We ran r2SCAN+U on orthorhombic Ba2CoMnO6 (No. 36) and found that its cell volume per atom is 12.6 Å3/atom.
When hexagonal YTe (No. 194) is calculated with DFT (r2SCAN), the cell volume per atom is 29.7 Å3/atom. As measured, YTe (Fm-3m) has a volume of 28.30 Å³/atom (diffraction).
We ran DFT-PBE on rhombohedral FeNiSi2 (No. 146) and found that its cell volume per atom is 11.1 Å3/atom.
We ran r2SCANh on Li3ZnAlS4 (P21) and found that its cell volume per atom is 18.5 Å3/atom.